Simulation summary

tetragonal GaPt2CaSi (No. 129) / SCAN / theoretical band gap: 0.0 eV
orthorhombic silver antimony telluride (No. 65) / HSE / density of states within about 0.2 eV of the Fermi level: 0.242 states/eV per atom
trigonal GaPbInF6 (No. 149), constrained to the InCdGaF6 lattice / HSE06+BSE / median energy of the optical transitions: 5.384 eV
TiPt8 (I4/mmm), +0.5% uniaxial strain along [001] / GGA-PBEsol / volume: 15 Å³ per atom; vs measured: unstrained TiPt8 (I4/mmm): volume = 14.96 Å³/atom (diffraction)
pyrite iridium(IV) sulfide / PET-MAD-S 1.6 (machine-learned potential) / longitudinal speed of sound in a polycrystal: 5.357 km/s / transverse speed of sound in a polycrystal: 3.086 km/s / elastic Debye temperature: 408.0 K
Zr4Co3NiSi4 (I-42m), +1% biaxial strain in the (001) plane / SevenNet-0 (machine-learned potential) / volume: 17 Å³ per atom
orthorhombic Fe3MnC4 (No. 25) / HSE (remark: doubtful: it includes the strain energy of another functional's geometry) / formation energy: 1.4 eV per atom
Ag4CuAl3 (P2/m) / GGA-PBEsol / lowest optical phonon at the zone centre (negative if imaginary): 52.97 cm⁻¹
triclinic Ga3AlTeSeS2 (No. 1), P1 ordered phase, 50% dissimilar pairs / r2SCAN+D3(BJ) / volume: 25 Å³ per atom
triclinic C20H10N4O2 (No. 2), under an applied pressure of 2 GPa / r2SCAN+rVV10 / volume: 9 Å³ per atom; vs measured: C20H10N4O2 (P-1) at ambient pressure: volume = 10.30 Å³/atom (296 K, diffraction)
monoclinic Bi2SrO4 (No. 12), under an applied pressure of 2 GPa / rev-vdW-DF2 (remark: doubtful) / hole mass (harmonic mean over directions): 1.694 m_e
trigonal Mo2Ta4C3 (No. 156), constrained to the Ta4Cr2C3 lattice / TASK (remark: doubtful: the average over energy may be far from the value at the Fermi level itself, and can even change the other way) / density of states within about 0.2 eV of the Fermi level: 0.283 states/eV per atom